DFT results

rhombohedral Mn2Pd4InSn in R-3m, rhombohedral, ferromagnetic by GGA-PBEsol → density of states within about 0.4 eV of the Fermi level 0.486 states/eV per atom, spin polarisation near the Fermi level -22.41 %, largest spin moment on one atom 3.855 μB
orthorhombic ordered Co2Si0.5Ge0.5 in Pmn21, orthorhombic by LDA → density of states within about 0.4 eV of the Fermi level 1.153 states/eV per atom, spin polarisation near the Fermi level -9.01 %, largest spin moment on one atom 0.327 μB
hexagonal Hf2Zr2C2SeS in P-6m2, hexagonal, P-6m2 atomic arrangement with 32% mixed pairs by LDA → density of states within about 0.4 eV of the Fermi level 0.213 states/eV per atom
trigonal Mo3VSe3Te5 in P3m1, trigonal by r²SCAN+rVV10 → density of states within about 0.4 eV of the Fermi level 0.129 states/eV per atom, spin polarisation near the Fermi level 21.47 %, largest spin moment on one atom 1.181 μB
SnSeS in P4/mbm, on the lattice of PbSeS by LAK → density of states within about 0.4 eV of the Fermi level 0.037 states/eV per atom
trigonal WSn2PtTe8 in P3m1, trigonal by r²SCAN+rVV10 → density of states within about 0.4 eV of the Fermi level 0.565 states/eV per atom
Au4Ga4Se7Te in P3m1, on the lattice of In4Ga4Se7Te by HSE06+D3(BJ) → density of states within about 0.4 eV of the Fermi level 0.446 states/eV per atom
cubic LaMn7O12 in Im-3, cubic by N12 → density of states within about 0.4 eV of the Fermi level 0.603 states/eV per atom, spin polarisation near the Fermi level -39.75 %, largest spin moment on one atom 3.641 μB; vs measured: LaMn7O12 (monoclinic quadruple perovskite I2/m, C2/m): ordered moment = 3.86 μB (for Mn, 1.5 K, neutron powder diffraction)
orthorhombic Mg3TaO4 in Cmmm, orthorhombic, same cell size and shape as Mg3VO4 by r²SCAN → density of states within about 0.4 eV of the Fermi level 0.291 states/eV per atom, shear modulus (Hill average) 111.2 GPa, Young's modulus (Hill average) 285.4 GPa, Poisson's ratio (Hill average) 0.282, longitudinal speed of sound in a polycrystal 7.241 km/s, transverse speed of sound in a polycrystal 3.987 km/s
monoclinic Zr3TaSe8 in P2/m, monoclinic by r²SCAN → density of states within about 0.4 eV of the Fermi level 0.289 states/eV per atom
tetragonal chromium nitride (CrN) in I4/mmm, tetragonal by r²SCAN → density of states within about 0.4 eV of the Fermi level 0.139 states/eV per atom, shear modulus (Hill average) 192.6 GPa, Young's modulus (Hill average) 469.9 GPa, largest spin moment on one atom 2.656 μB, Poisson's ratio (Hill average) 0.220, longitudinal speed of sound in a polycrystal 9.383 km/s; vs measured: CrN (B1-NaCl, Fm-3m): Young's modulus = 400 GPa; CrN (Fm-3m): Poisson's ratio = 0.22 (film); CrN (phase not stated): ordered moment = 2.36 μB (for Cr, 4.2 K, low-temperature distorted phase, neutron diffraction)
orthorhombic MnOs6Al5 in Cmmm, orthorhombic by SCAN+rVV10 → density of states within about 0.4 eV of the Fermi level 0.541 states/eV per atom, spin polarisation near the Fermi level 0.95 %, largest spin moment on one atom 2.501 μB
orthorhombic CaLaY2Te4 in Cmmm, orthorhombic by optB86b-vdW → density of states within about 0.4 eV of the Fermi level 0.595 states/eV per atom
hexagonal Sc3SnC2 in P63/mmc, hexagonal by GGA-PBEsol → density of states within about 0.4 eV of the Fermi level 0.567 states/eV per atom, shear modulus (Hill average) 42.53 GPa, Young's modulus (Hill average) 111.9 GPa, elastic constant C11 167.3 GPa, elastic constant C12 122.4 GPa, elastic constant C13 39.27 GPa
tetragonal HfZrTi2Cu4Si8 in I4mm, tetragonal, +3% shear, axes [110] and [001] by r²SCAN → density of states within about 0.4 eV of the Fermi level 0.386 states/eV per atom, energy relative to the unstrained cell 4.806 meV/atom, shear stress 3.562 GPa
tetragonal MgPt2Ni in P4/mmm, tetragonal, ferromagnetic by HSEsol → density of states within about 0.4 eV of the Fermi level 0.316 states/eV per atom, spin polarisation near the Fermi level -39.39 %, largest spin moment on one atom 1.227 μB
tetragonal V2GaS4 in I41/amd, tetragonal, uniaxial strain ε = +2% along [110] by r²SCAN → density of states within about 0.4 eV of the Fermi level 0.450 states/eV per atom, largest spin moment on one atom 2.066 μB, energy relative to the unstrained cell 2.323 meV/atom, uniaxial stress, positive in tension 1.942 GPa
tetragonal Sr2CuFeO3Se in P4/nmm, tetragonal, same cell size and shape as Ca2CuFeO3Se by r²SCAN → density of states within about 0.4 eV of the Fermi level 0.191 states/eV per atom, spin polarisation near the Fermi level -71.78 %, largest spin moment on one atom 3.831 μB; vs measured: unstrained Sr2CuFeO3Se (P4/nmm): ordered moment = 4.07 μB (for Fe, 1.5 K, neutron powder diffraction)
trigonal V2W4C3N3 in P3m1, trigonal by GGA-PBEsol → density of states within about 0.4 eV of the Fermi level 0.306 states/eV per atom, shear modulus (Hill average) 249.9 GPa, Young's modulus (Hill average) 613.4 GPa, elastic constant C11 689.7 GPa, elastic constant C12 203.1 GPa, elastic constant C13 186.8 GPa
monoclinic In6N2P3Sb in Pm, monoclinic by OFR2 → density of states within about 0.4 eV of the Fermi level 0.098 states/eV per atom
monoclinic Ca2PtRhSi2 in P21/m, monoclinic, +0.75% (001) biaxial strain by GGA-PBEsol → density of states within about 0.4 eV of the Fermi level 0.526 states/eV per atom, energy relative to the unstrained cell 0.732 meV/atom, mean in-plane stress, positive in tension 0.910 GPa
hexagonal TaNb2WS8 in P-6m2, hexagonal by LDA → density of states within about 0.4 eV of the Fermi level 0.533 states/eV per atom
rhombohedral Ta6Zr6PdPt3 in R3, rhombohedral, same cell size and shape as Ta6Nb6PdPt3 by OFR2 → density of states within about 0.4 eV of the Fermi level 0.658 states/eV per atom
orthorhombic Ti4PtNiAl6 in Imm2, orthorhombic, (001) in-plane biaxial strain of +1%, no out-of-plane cell relaxation by r²SCAN+rVV10 → density of states within about 0.4 eV of the Fermi level 0.667 states/eV per atom, energy relative to the unstrained cell 3.011 meV/atom, mean in-plane stress, positive in tension 3.060 GPa
monoclinic NbW3Ni4Ge4 in Pm, monoclinic, +0.75% (001) biaxial strain by HSE03+SOC → density of states within about 0.4 eV of the Fermi level 0.326 states/eV per atom
triclinic Sn4Zn4SeSTe6 in P-1, triclinic by GGA-PBEsol → density of states within about 0.4 eV of the Fermi level 0.279 states/eV per atom
Pd4CoIr7 in C2 by HSE → density of states within about 0.4 eV of the Fermi level 0.690 states/eV per atom, spin polarisation near the Fermi level 1.97 %, largest spin moment on one atom 2.443 μB
Nb2Re2S5Te3 in P3m1, -1% biaxial strain in the (0001) plane by BEEF-vdW → density of states within about 0.4 eV of the Fermi level 0.765 states/eV per atom, energy relative to the unstrained cell 1.494 meV/atom, mean in-plane stress, positive in tension -1.087 GPa
monoclinic C18H10Cl2As2O4 in P21/c, monoclinic by optB86b-vdW → density of states within about 0.4 eV of the Fermi level 0.073 states/eV per atom
orthorhombic Ta2NbIr3Ga3 in Ama2, orthorhombic by LDA → density of states within about 0.4 eV of the Fermi level 0.385 states/eV per atom
trigonal RuNi7Ge4 in P-3m1, trigonal by HSE → density of states within about 0.4 eV of the Fermi level 0.398 states/eV per atom
orthorhombic CaMgMn4O10 in Amm2, orthorhombic by GGA-PBEsol (remark: not the ground state) → density of states within about 0.4 eV of the Fermi level 0.287 states/eV per atom, spin polarisation near the Fermi level 54.41 %, largest spin moment on one atom 2.178 μB